Simulation summary

At the PBE+D3(BJ) level, PbSiN₂ (R3m) (remark: without LO-TO splitting) shows a highest-frequency Γ mode without LO–TO splitting of 934 1/cm.

According to PET-MAD-S 1.6 (machine-learned potential), Y₂Sr₂CP₂ (P6̄m2) (remark: without LO-TO splitting) has a highest-frequency Γ mode without LO–TO splitting of 416 1/cm.

According to PBE, CoMnLa₂Si₂ (P4̄m2) ((001) in-plane biaxial strain of +2%) has a mean atomic volume of 20.6 A^3/atom.

According to SevenNet-l3i5+D3(BJ) (machine-learned potential), In2Ga3SbAs4 (R3m) has a lowest q = 0 optical phonon frequency ν_opt (minus sign if imaginary) of 27.37 1/cm.

According to r²SCAN+rVV10, lutetium hafnate pyrochlore has an isotropic shear modulus μ (Hill approximation) of 104.2 GPa, an isotropic Young's modulus in the Voigt–Reuss–Hill (VRH) scheme of 264.6 GPa, a C11 of 348.9 GPa, a C12 of 112.7 GPa and a C44 of 95.80 GPa.

At the GW (G0W0 from PBE) level, CaMg2Sb2 (P-3m1) shows a calculated band-gap energy of 1.54 eV.

According to MACE-MPA-0+D3(BJ) (machine-learned potential), GaAl₂In₉Te₃Se₉ (P31m) has a mean atomic volume of 30.3 A^3/atom.

At the PBE level, a sheet of Cu2WS2Se2 (+1.6% biaxial strain in its plane) shows a calculated direct gap E_g,dir of 1.777 eV.

According to PBEsol, Hg₂Cu₁₀Sb₄S₁₃ (I4̄2m) ((001) in-plane biaxial strain of +2%) (remark: doubtful: the gap is so narrow that the bands may be crossed or inverted) has a calculated direct gap E_g,dir of 0.309 eV.

At the r²SCAN level, FeGaBa₂O₄F₂ (I4/mmm) (at the lattice parameters of Ba₂ScGaO₄F₂) shows a largest local spin magnetic moment μ_spin of 4.076 Bohr magnetons.

At the PBE level, D022 NbPd3 (I4/mmm) shows a mean atomic volume of 15.6 A^3/atom. Experiment gives it a volume of 15.01 Å³/atom (diffraction).

At the GFN1-xTB (tight binding) level, a nanosheet of ordered WS₀.₅Se₁.₅ (uniaxial strain ε_yy = +1.6%, y in-plane and ⊥ shortest lattice vector) shows a hole effective mass (harmonic mean over directions) of 0.774 m_0, a strain-induced change in total energy of 2.550 meV/atom and an in-plane uniaxial stress (+ tensile, − compressive) of 1.629 N/m.

At the PBE level, Hf₂S₃O (P2₁) ((001) in-plane biaxial strain of +2.4%) shows a unit-cell edge length a of 5.984 Å, a cell length b of 6.126 Å, a lattice constant c of 6.487 Å, a density ρ of 6.585 g/cc, a mean NN distance of 2.306 Å and a minimum distance from O to its nearest neighbors of 2.101 Å.

According to rev-vdW-DF2, AlB₃N₂Sb₂ (Pmm2) has a density of electronic states g(E) within roughly 0.2 eV on either side of the Fermi level of 0.109 states/eV per atom.

According to PBEsol, PdCo₃B₂ (Fmm2) (-1.5% axial strain in the [001] direction) has a net magnetic moment μ of 0.46 μB per atom.

At the r²SCAN level, In₂SnSe₄ (I4̄m2) shows a calculated band-gap energy of 0.00 eV.

At the PBE level, Cd₂Na₄CS₂ (P4/mmm) (at the lattice parameters of Na₄Mg₂CS₂) shows a mean NN distance of 2.613 Å and a mean distance between the cadmium site and the 2 closest atoms of 2.332 Å.

At the PBE level, ditungsten nitride (P3̄1m) (remark: doubtful) shows a density of electronic states g(E) within roughly 0.2 eV on either side of the Fermi level of 0.518 states/eV per atom.

According to PBEsol, Ge₂As₂Te₅ (P3̄m1) (ordered P3̄m1 structure with 43% unlike-atom pairs) (remark: doubtful: it includes the strain energy of another functional's geometry) has a formation energy from the elements of -0.01 eV atom⁻¹.

According to HSE06@PBE, ordered Sn₀.₁₂₅Si₀.₈₇₅C (P3m1) ((0001) in-plane biaxial strain of +1.6%) has a calculated direct gap E_g,dir of 3.726 eV.

According to r²SCAN, Heusler AlNi₂Ti has a density of electronic states g(E) within roughly 0.2 eV on either side of the Fermi level of 0.811 states/eV per atom and an average v_F of 3.259 10⁵ m/s.

At the LDA level, NiCoGeSi (P2₁) ((100) in-plane biaxial strain of -1.5%) shows a N(E_F) of 0.442 states/eV per atom, a strain-induced change in total energy of 4.936 meV/atom and a mean in-plane normal stress in the tension-positive convention of -4.747 GPa.

At the PBE+U level, KLi7Mn2O6 (C2/m) shows a unit-cell edge length a of 10.44 Å, a cell length b of 3.557 Å, a lattice constant c of 10.37 Å and a β (conventional cell) of 93.30 °.

According to LDA, Ta3AlC2 (P63/mmc) has a mean atomic volume of 12.9 A^3/atom. In the lab, it shows a volume of 13.32 Å³/atom (293 K, diffraction).